Calculated properties

* cubic Ag (space group Im3̄m): revPBE mean atomic volume 18.8 Å^3/atom [measured: Ag (Fm-3m): volume 17.06 Å³/atom (diffraction)]